How well do first-principles methods describe LiCrGe2O6 (P21/c)?

Volume
- calculated, r²SCAN+D3: 10.69 Å³/atom
- calculated, PBE0: 10.87 Å³/atom
- calculated, vdW-DF3-opt2: 10.88 Å³/atom
- calculated, SCAN: 10.81 Å³/atom
- calculated, PBEsol, at 300 K with vibrations, on the crystal relaxed again in that: 10.92 Å³/atom
- calculated, RPBE: 11.65 Å³/atom
- calculated, GGA-PBE: 11.21 Å³/atom
- calculated, HSE: 10.88 Å³/atom
- calculated, r²SCAN: 10.83 Å³/atom
- calculated, HSE06+D3: 10.58 Å³/atom
- calculated, r²SCAN+U: 10.85 Å³/atom
- calculated, optB86b-vdW: 10.9 Å³/atom
- calculated, MS2: 10.84 Å³/atom
- calculated, GGA-PBEsol: 10.76 Å³/atom
- lab: 10.79 Å³/atom (295 K, diffraction)

Curie-Weiss temperature
- calculated, r²SCAN+U: 12 K
- lab: -6.5 K